Calculated properties

compound, space group, system, experimental value, functional, remark, result
As2 Ba1 Ni2, #12, "biaxial ε∥ = +1.2%, (001) plane", -, PBEsol, -, mean density of states in a window of roughly ±0.2 eV centred on EF 0.718 states/eV per atom; energy difference ΔE with respect to the unstrained lattice 2.207 meV per atom; average in-plane stress (σxx + σyy)/2 (tensile > 0) 1.496 GPa
Al, Fm-3m, -, "shear modulus = 26 GPa (typical value), Young's modulus = 69 GPa (293 K), C11 = 108.2 GPa (fcc, single crystal, 298 K), C12 = 61.3 GPa (fcc), C44 = 28 GPa (fcc)", PBE+D3(BJ), -, mean density of states in a window of roughly ±0.2 eV centred on EF 0.391 states/eV per atom; G_Hill 38.34 GPa; isotropic Young's modulus in the Voigt–Reuss–Hill (VRH) scheme 100.4 GPa; C11 130.2 GPa; C12 66.79 GPa; C44 43.53 GPa
Fe1 Se2, #194, -, "Fe1 Se2 (Pnnm): formation enthalpy = -109 kJ/mol (give or take 0.052, at 298 K)", PET-OMat-S (machine-learned potential), doubtful: it includes the strain energy of another functional's geometry, formation energy -0.18 eV/atom
ordered In0.8Al0.2As, #119, "uniaxial [100] strain of -2.4%, laterally clamped", -, PBEsol, -, average nearest-neighbor distance ⟨dNN⟩ 2.562 Å; minimum first-shell distance around As 2.465 Å; maximum first-shell bond length around arsenic 2.618 Å
Ge2 Sb1 Te5 Ti1, #156, uniaxial [11-20] strain of -1%, -, rev-vdW-DF2, doubtful, mean density of states in a window of roughly ±0.2 eV centred on EF 0.390 states/eV per atom; spin polarization near EF 73.43 %
α-NaVO2, -, -, "a = 3.01, c = 16.07 Å (α-NaFeO2 type, approximate, recalculated lattice parameters)", PBEsol, not the ground state, a-axis lattice constant 2.956 Å; lattice constant c 16.18 Å; D_calc 4.310 g/cm³; average nearest-neighbor distance ⟨dNN⟩ 2.107 Å; minimum first-shell distance around Na 2.338 Å; maximum first-shell bond length around sodium 2.338 Å
vacancy-ordered double perovskite Cs2PtI6, -, "biaxial ε∥ = +2.4%, (111) plane", unstrained Cs2PtI6 (Fm-3m): volume = 40.73 Å³/atom (diffraction), LDA, -, volume 38.4 Å^3/atom
fluorite CaF2, -, "[001], [110] shear strain component = +4.5%", -, r2SCAN, -, energy difference ΔE with respect to the unstrained lattice 3.008 meV per atom; shearing stress (τ) 1.591 GPa
chalcopyrite CuGaSe2, I-42d, -, bulk modulus = 71 GPa (chalcopyrite), WC, -, bulk modulus B 66 GPa
Ag1 Co1 Cu2, #166, -, -, EAM (force field), -, C44 28.69 GPa; ν (Hill average) 0.374; longitudinal wave speed cL in a polycrystal 4.306 km s⁻¹; polycrystalline shear wave velocity 1.929 km s⁻¹; Debye temperature from elastic wave velocities 272.9 K
ordered HgBr0.5I0.5, #107, "+3% (110) biaxial strain, out-of-plane dimension fixed", -, PBEsol, -, average nearest-neighbor distance ⟨dNN⟩ 2.656 Å; minimum first-shell distance around Br 2.617 Å; maximum first-shell bond length around bromine 2.617 Å
C2 Ti1 W1, #166, -, -, MACE-MPA-0 (machine-learned potential), without LO-TO splitting, highest phonon wavenumber at q = 0 (without LO–TO splitting) 658 1/cm
C3 Ge2 Si5, #160, pressurized to 10 GPa, -, LDA, "doubtful: the k-mesh, or the interpolation on it, may be too coarse", mean density of states in a window of roughly ±0.2 eV centred on EF 0.198 states/eV per atom
MgGeN2, R-3m, -0.8% uniaxial strain along [0001], -, PBE, without LO-TO splitting, highest phonon wavenumber at q = 0 (without LO–TO splitting) 657 1/cm
Ag4 Ge1 S2 Se2, #113, -, -, PBEsol, -, D_calc 6.383 g/cm³; average nearest-neighbor distance ⟨dNN⟩ 2.437 Å; a-axis lattice constant 6.137 Å; lattice constant c 10.03 Å; average nearest-neighbor distance at the 4-coordinate Ge site 2.330 Å
alpha-MoSi2, I4/mmm, -, "bulk modulus = 191.8 GPa (tetragonal, sample density 5.991 g/cm3, about 96% dense)", PBEsol, -, bulk modulus B 220 GPa
Cu5 Fe1 Se6, #156, "+3% (0001) biaxial strain, out-of-plane dimension fixed", -, PET-OMat-S (machine-learned potential), -, energy difference ΔE with respect to the unstrained lattice 13.81 meV per atom; average in-plane stress (σxx + σyy)/2 (tensile > 0) 3.408 GPa
Ba3 O9 Ti2 Zr1, #25, pressurized to 8 GPa, -, r2SCAN, -, a-axis lattice constant 4.023 Å; b lattice parameter 11.96 Å; lattice constant c 4.060 Å; D_calc 6.315 g/cm³; average nearest-neighbor distance ⟨dNN⟩ 2.111 Å; minimum first-shell distance around Zr 2.012 Å
Cr1 Fe1 Ge2 Ir4, #166, -, -, PW91, -, magnetic moment per atom 0.86 Bohr magnetons per atom
MoTe2, -, "sheet, +2.4% uniaxial strain along a shortest lattice vector", -, PBEsol, -, lowest zone-center optical phonon frequency (negative if imaginary) 117.3 1/cm
Ba1 Hf1 O6 Sr1 Ti1, #129, "biaxial ε∥ = -0.75%, (001) plane", -, PBE, -, energy difference ΔE with respect to the unstrained lattice 1.685 meV per atom; average in-plane stress (σxx + σyy)/2 (tensile > 0) -2.686 GPa
Ge1 Ir3 La1 Si1, #191, -, -, PBE, doubtful, mean density of states in a window of roughly ±0.4 eV centred on EF 0.292 states/eV per atom
ordered Si0.5Ge0.5, #187, "-1.5% (10-10) biaxial strain, out-of-plane dimension fixed", "Si0.5Ge0.5 (alloy, amorphous): optical gap = 1.43 eV (film, hydrogenated a-Si,Ge:H, about 50 at.% Ge, magnetron sputtered, Tauc plot)", HSE06, -, theoretical band-gap energy 0.90 eV
Li2 Nb1 O6 Ta1, #146, "ordered, space group R3, 50% unlike pairs", -, PBE, doubtful: it includes the strain energy of another functional's geometry, energy measured from that of the R3 ordering with an unlike-pair fraction of 70% 99.00 meV per atom
Ga1 S2 Tl1, #187, -, -, PET-OMat-S+D3(BJ) (machine-learned potential), -, G_Hill 16.87 GPa; isotropic Young's modulus in the Voigt–Reuss–Hill (VRH) scheme 42.96 GPa; C11 77.90 GPa; C12 24.87 GPa; C13 12.49 GPa; C33 44.04 GPa
Sr3VMnO8, R3m, -, -, PET-OMat-S (machine-learned potential), -, G_Hill 30.94 GPa; isotropic Young's modulus in the Voigt–Reuss–Hill (VRH) scheme 81.87 GPa; C11 107.1 GPa; C12 47.67 GPa; C13 56.92 GPa; C33 179.1 GPa
Ba2 La1 O6 Ta1, #148, -, -, PBEsol, -, formation energy -3.17 eV/atom
Ga1 In1 P1 Sb1, #25, -, -, MACE-MPA-0 (machine-learned potential), without LO-TO splitting, highest phonon wavenumber at q = 0 (without LO–TO splitting) 295 1/cm
wurtzite CdTe, -, -, "CdTe (wurtzite, P63mc): band gap = 1.53 eV (nanostructure, micro-photoluminescence)", HSE06, -, theoretical Eg^dir 1.169 eV
As1 Bi1 K4 Zn1, #160, -, -, LDA, doubtful, harmonic average of the effective mass of holes over crystal directions 1.508 m0
rhombohedral Al4C3, R-3m, -2% uniaxial strain along [0001], -, PBE, -, average transverse strain 0.258 %
As2 B3 Sb1, #9, -, -, PBE, -, D_calc 5.481 g/cm³; average nearest-neighbor distance ⟨dNN⟩ 2.112 Å; a-axis lattice constant 6.087 Å; b lattice parameter 10.55 Å; lattice constant c 6.079 Å; conventional unit-cell parameter β 109.3 degrees